{"formula": "In2AlN3", "sg": "P-3m1", "xc": "DFT-PBEsol", "C33 [GPa]": 421.5, "C44 [GPa]": 111.2, "polycrystalline Poisson's ratio ν (Hill average)": 0.255, "longitudinal acoustic velocity (polycrystalline average) [km s⁻¹]": 6.950, "speed of sound (shear waves, polycrystal) [km s⁻¹]": 3.987, "Debye temperature from elastic constants [K]": 590.1}
{"formula": "Be (beryllium)", "sg": "P6₃/mmc", "case": "6 GPa", "xc": "DFT-PBE", "C33 [GPa]": 423.4, "C44 [GPa]": 177.1, "polycrystalline Poisson's ratio ν (Hill average)": 0.077, "longitudinal acoustic velocity (polycrystalline average) [km s⁻¹]": 13.70, "speed of sound (shear waves, polycrystal) [km s⁻¹]": 9.275, "Debye temperature from elastic constants [K]": 1535, "measured": "Be (P63/mmc) at ambient pressure: C44 162.2 GPa (single crystal, 300 K), Poisson's ratio 0.08, longitudinal speed of sound 12.89 km/s (isotropic), transverse speed of sound 8.88 km/s (isotropic), Debye temperature 980 K (average value); Be (hcp, P63/mmc) at ambient pressure: C33 336.4 GPa (single crystal, 298 K)"}
{"formula": "tantalum tungsten molybdenum phosphide (TaWMoP₃)", "sg": "P3m1", "xc": "DFT-PBEsol", "C33 [GPa]": 486.6, "C44 [GPa]": 199.9, "free-carrier plasma energy averaged over all directions [eV]": 4.573, "basal-plane Drude plasma energy ħω_p [eV]": 4.225, "intraband plasma frequency ωp (E ∥ c) [eV]": 5.200, "(ρλ)_avg over directions [10⁻¹⁶ Ω m²]": 12.71}
{"formula": "calcium copper silicide (CaCu₂Si₂)", "sg": "I4/mmm", "xc": "DFT-PBEsol", "C33 [GPa]": 186.9, "C44 [GPa]": 64.89, "polycrystalline Poisson's ratio ν (Hill average)": 0.257, "longitudinal acoustic velocity (polycrystalline average) [km s⁻¹]": 6.207, "speed of sound (shear waves, polycrystal) [km s⁻¹]": 3.548, "Debye temperature from elastic constants [K]": 467.8}
{"formula": "Mg3STe2", "sg": "I-4m2", "xc": "DFT-PBEsol", "C33 [GPa]": 44.89, "C44 [GPa]": 17.61, "polycrystalline Poisson's ratio ν (Hill average)": 0.362, "longitudinal acoustic velocity (polycrystalline average) [km s⁻¹]": 4.156, "speed of sound (shear waves, polycrystal) [km s⁻¹]": 1.931, "Debye temperature from elastic constants [K]": 210.1}
{"formula": "Hf2TaNbC4", "sg": "P4/mmm", "xc": "DFT-r2SCAN", "C33 [GPa]": 629.4, "C44 [GPa]": 196.7, "polycrystalline Poisson's ratio ν (Hill average)": 0.197, "longitudinal acoustic velocity (polycrystalline average) [km s⁻¹]": 6.919, "speed of sound (shear waves, polycrystal) [km s⁻¹]": 4.252, "Debye temperature from elastic constants [K]": 614.2}
{"formula": "scandium copper sulfide (ScCuS₂)", "sg": "P3m1", "xc": "DFT-PBEsol", "C33 [GPa]": 164.9, "C44 [GPa]": 31.63, "polycrystalline Poisson's ratio ν (Hill average)": 0.316, "longitudinal acoustic velocity (polycrystalline average) [km s⁻¹]": 6.081, "speed of sound (shear waves, polycrystal) [km s⁻¹]": 3.155, "Debye temperature from elastic constants [K]": 404.4}
{"formula": "CuAu-ordered In₀.₅Ga₀.₅P", "xc": "DFT-PBEsol", "C33 [GPa]": 113.7, "C44 [GPa]": 52.36, "polycrystalline Poisson's ratio ν (Hill average)": 0.273, "empirical-model Hv [GPa]": 6.094, "longitudinal acoustic velocity (polycrystalline average) [km s⁻¹]": 5.342, "speed of sound (shear waves, polycrystal) [km s⁻¹]": 2.984}
{"formula": "B1 Ga1 P2", "sg": "P4̄m2", "xc": "DFT-PBEsol", "C33 [GPa]": 228.1, "C44 [GPa]": 100.3, "polycrystalline Poisson's ratio ν (Hill average)": 0.211, "empirical-model Hv [GPa]": 12.65, "longitudinal acoustic velocity (polycrystalline average) [km s⁻¹]": 7.736, "speed of sound (shear waves, polycrystal) [km s⁻¹]": 4.681}
{"formula": "ScAuAl", "sg": "P63mc", "xc": "DFT-PBEsol", "C33 [GPa]": 108.5, "C44 [GPa]": 52.55, "polycrystalline Poisson's ratio ν (Hill average)": 0.272, "longitudinal acoustic velocity (polycrystalline average) [km s⁻¹]": 4.670, "speed of sound (shear waves, polycrystal) [km s⁻¹]": 2.612, "Debye temperature from elastic constants [K]": 330.7}
{"formula": "ZrNbMoC2", "sg": "R3m", "xc": "DFT-PBEsol", "C33 [GPa]": 423.7, "C44 [GPa]": 98.76, "free-carrier plasma energy averaged over all directions [eV]": 3.861, "basal-plane Drude plasma energy ħω_p [eV]": 3.927, "intraband plasma frequency ωp (E ∥ c) [eV]": 3.726, "(ρλ)_avg over directions [10⁻¹⁶ Ω m²]": 17.65}
{"formula": "intermetallic Pt₂Ga₃", "sg": "P3̄m1", "xc": "DFT-PBEsol", "C33 [GPa]": 231.0, "C44 [GPa]": 49.93, "polycrystalline Poisson's ratio ν (Hill average)": 0.366, "longitudinal acoustic velocity (polycrystalline average) [km s⁻¹]": 4.176, "speed of sound (shear waves, polycrystal) [km s⁻¹]": 1.918, "Debye temperature from elastic constants [K]": 253.9}
{"formula": "KBrO₃ (potassium bromate)", "sg": "R3m", "xc": "DFT-PBEsol", "C33 [GPa]": 23.25, "C44 [GPa]": 16.34, "polycrystalline Poisson's ratio ν (Hill average)": 0.219, "longitudinal acoustic velocity (polycrystalline average) [km s⁻¹]": 3.484, "speed of sound (shear waves, polycrystal) [km s⁻¹]": 2.089, "Debye temperature from elastic constants [K]": 269.5}
{"formula": "ordered Ge₀.₃₇₅Si₀.₆₂₅", "sg": "P4̄m2", "xc": "DFT-PBEsol", "C33 [GPa]": 142.4, "C44 [GPa]": 70.87, "polycrystalline Poisson's ratio ν (Hill average)": 0.218, "empirical-model Hv [GPa]": 8.848, "longitudinal acoustic velocity (polycrystalline average) [km s⁻¹]": 6.766, "speed of sound (shear waves, polycrystal) [km s⁻¹]": 4.062}
{"formula": "intermetallic MgSc", "sg": "R3̄m", "xc": "DFT-PBEsol", "C33 [GPa]": 125.6, "C44 [GPa]": 26.24, "highest phonon frequency at q = 0 for the cell used in the calculation [cm^-1]": 266.8, "polycrystalline Poisson's ratio ν (Hill average)": 0.267, "longitudinal acoustic velocity (polycrystalline average) [km s⁻¹]": 5.973, "speed of sound (shear waves, polycrystal) [km s⁻¹]": 3.369}
{"formula": "Au2CuIn", "sg": "P3m1", "xc": "DFT-PBEsol", "C33 [GPa]": 193.8, "C44 [GPa]": 35.81, "free-carrier plasma energy averaged over all directions [eV]": 6.514, "basal-plane Drude plasma energy ħω_p [eV]": 6.426, "intraband plasma frequency ωp (E ∥ c) [eV]": 6.688, "(ρλ)_avg over directions [10⁻¹⁶ Ω m²]": 12.42}
{"formula": "C1 N2 Nb1 Zr2", "sg": "P3̄m1", "xc": "DFT-PBEsol", "C33 [GPa]": 464.0, "C44 [GPa]": 209.8, "free-carrier plasma energy averaged over all directions [eV]": 5.917, "basal-plane Drude plasma energy ħω_p [eV]": 5.921, "intraband plasma frequency ωp (E ∥ c) [eV]": 5.909, "(ρλ)_avg over directions [10⁻¹⁶ Ω m²]": 10.43}
{"formula": "AlB2-type hafnium diboride", "xc": "DFT-PBEsol", "C33 [GPa]": 476.5, "C44 [GPa]": 278.7, "polycrystalline Poisson's ratio ν (Hill average)": 0.134, "longitudinal acoustic velocity (polycrystalline average) [km s⁻¹]": 7.319, "speed of sound (shear waves, polycrystal) [km s⁻¹]": 4.760, "Debye temperature from elastic constants [K]": 727.9, "measured": "Poisson's ratio 0.12 (AlB2 type), Debye temperature 550 K"}
{"formula": "Hg1 Se1 Te2 Zn2", "sg": "I4̄m2", "xc": "DFT-PBEsol", "C33 [GPa]": 67.44, "C44 [GPa]": 28.15, "polycrystalline Poisson's ratio ν (Hill average)": 0.323, "longitudinal acoustic velocity (polycrystalline average) [km s⁻¹]": 3.460, "speed of sound (shear waves, polycrystal) [km s⁻¹]": 1.771, "Debye temperature from elastic constants [K]": 194.4}
{"formula": "Al1 H1 Si1 Sr1", "sg": "P3m1", "xc": "DFT-PBEsol", "C33 [GPa]": 59.75, "C44 [GPa]": 44.90, "polycrystalline Poisson's ratio ν (Hill average)": 0.185, "longitudinal acoustic velocity (polycrystalline average) [km s⁻¹]": 5.891, "speed of sound (shear waves, polycrystal) [km s⁻¹]": 3.661, "Debye temperature from elastic constants [K]": 455.4}
{"formula": "Al1 As2 B1", "sg": "P3m1", "xc": "DFT-PBEsol", "C33 [GPa]": 244.6, "C44 [GPa]": 46.35, "polycrystalline Poisson's ratio ν (Hill average)": 0.231, "empirical-model Hv [GPa]": 8.995, "longitudinal acoustic velocity (polycrystalline average) [km s⁻¹]": 6.289, "speed of sound (shear waves, polycrystal) [km s⁻¹]": 3.721}
{"formula": "ε-HfH2", "sg": "I4/mmm", "xc": "DFT-PBE", "C33 [GPa]": 176.8, "C44 [GPa]": 44.62, "polycrystalline Poisson's ratio ν (Hill average)": 0.390, "longitudinal acoustic velocity (polycrystalline average) [km s⁻¹]": 4.118, "speed of sound (shear waves, polycrystal) [km s⁻¹]": 1.752, "Debye temperature from elastic constants [K]": 286.7}
{"formula": "niobium ruthenium nickel silicide (NbRuNiSi₂)", "sg": "I4̄m2", "xc": "DFT-PBEsol", "C33 [GPa]": 367.1, "C44 [GPa]": 71.82, "polycrystalline Poisson's ratio ν (Hill average)": 0.324, "longitudinal acoustic velocity (polycrystalline average) [km s⁻¹]": 6.654, "speed of sound (shear waves, polycrystal) [km s⁻¹]": 3.396, "Debye temperature from elastic constants [K]": 474.0}
{"formula": "intermetallic YZn₅", "sg": "P6/mmm", "xc": "DFT-PBEsol", "C33 [GPa]": 185.9, "C44 [GPa]": 67.79, "polycrystalline Poisson's ratio ν (Hill average)": 0.241, "longitudinal acoustic velocity (polycrystalline average) [km s⁻¹]": 4.921, "speed of sound (shear waves, polycrystal) [km s⁻¹]": 2.874, "Debye temperature from elastic constants [K]": 374.7}
{"formula": "niobium molybdenum nitride (NbMoN₂)", "sg": "P6₃/mmc", "xc": "DFT-PBEsol", "C33 [GPa]": 809.1, "C44 [GPa]": 275.9, "polycrystalline Poisson's ratio ν (Hill average)": 0.217, "longitudinal acoustic velocity (polycrystalline average) [km s⁻¹]": 8.851, "speed of sound (shear waves, polycrystal) [km s⁻¹]": 5.319, "Debye temperature from elastic constants [K]": 807.1}
{"formula": "rutile germania", "sg": "P4₂/mnm", "case": "-1.5% biaxial strain parallel to (001)", "xc": "DFT-PBEsol", "C33 [GPa]": 529.1, "C44 [GPa]": 153.1, "strain energy per atom [meV per atom]": 5.253, "average of the two in-plane principal stresses (tension taken as positive) [GPa]": -5.871, "polycrystalline Poisson's ratio ν (Hill average)": 0.274, "longitudinal acoustic velocity (polycrystalline average) [km s⁻¹]": 8.379, "measured": "unstrained GeO2 (P42/mnm): C44 161.5 GPa (single crystal, ultrasonics); unstrained GeO2 (rutile structure, P42/mnm): C33 599.4 GPa (298 K); unstrained GeO2 (rutile, P42/mnm): Poisson's ratio 0.256 (293 K, Hill average of single-crystal elastic constants, ultrasonic pulse), longitudinal speed of sound 8.56 km/s (298 K)"}
{"formula": "ordered Mg₀.₅Cd₀.₅Se", "sg": "R3̄m", "xc": "DFT-PBEsol", "C33 [GPa]": 113.9, "C44 [GPa]": 36.34, "polycrystalline Poisson's ratio ν (Hill average)": 0.273, "longitudinal acoustic velocity (polycrystalline average) [km s⁻¹]": 4.518, "speed of sound (shear waves, polycrystal) [km s⁻¹]": 2.524, "Debye temperature from elastic constants [K]": 301.4}
{"formula": "ordered AlP₀.₅As₀.₅", "sg": "R3m", "xc": "DFT-PBEsol", "C33 [GPa]": 153.4, "C44 [GPa]": 37.31, "polycrystalline Poisson's ratio ν (Hill average)": 0.273, "empirical-model Hv [GPa]": 6.406, "longitudinal acoustic velocity (polycrystalline average) [km s⁻¹]": 6.657, "speed of sound (shear waves, polycrystal) [km s⁻¹]": 3.721}
{"formula": "SrNi2Ge2", "sg": "I4/mmm", "xc": "DFT-PBEsol", "C33 [GPa]": 104.1, "C44 [GPa]": 42.33, "polycrystalline Poisson's ratio ν (Hill average)": 0.284, "longitudinal acoustic velocity (polycrystalline average) [km s⁻¹]": 4.483, "speed of sound (shear waves, polycrystal) [km s⁻¹]": 2.461, "Debye temperature from elastic constants [K]": 315.5, "measured": "Debye temperature 274 K (ThCr2Si2-type body-centered tetragonal, ceramic, calorimetric, thermal relaxation calorimetry)"}
{"formula": "Al1 B2 N3", "sg": "P3m1", "xc": "DFT-PBEsol", "C33 [GPa]": 781.2, "C44 [GPa]": 143.2, "polycrystalline Poisson's ratio ν (Hill average)": 0.229, "empirical-model Hv [GPa]": 28.72, "longitudinal acoustic velocity (polycrystalline average) [km s⁻¹]": 12.62, "speed of sound (shear waves, polycrystal) [km s⁻¹]": 7.478}
{"formula": "defect chalcopyrite HgAl₂Se₄", "sg": "I4̄", "xc": "DFT-PBEsol", "C33 [GPa]": 53.72, "C44 [GPa]": 29.63, "polycrystalline Poisson's ratio ν (Hill average)": 0.267, "longitudinal acoustic velocity (polycrystalline average) [km s⁻¹]": 3.451, "speed of sound (shear waves, polycrystal) [km s⁻¹]": 1.946, "Debye temperature from elastic constants [K]": 219.4}
{"formula": "wurtzite boron phosphide", "sg": "P6₃mc", "case": "16 GPa", "xc": "DFT (LDA)", "C33 [GPa]": 584.7, "C44 [GPa]": 145.2, "polycrystalline Poisson's ratio ν (Hill average)": 0.186, "longitudinal acoustic velocity (polycrystalline average) [km s⁻¹]": 12.06, "speed of sound (shear waves, polycrystal) [km s⁻¹]": 7.488, "Debye temperature from elastic constants [K]": 1122, "measured": "BP (F-43m) at ambient pressure: Poisson's ratio 0.19; BP (sphalerite, F-43m) at ambient pressure: Debye temperature 980 K (approximate, low-temperature form)"}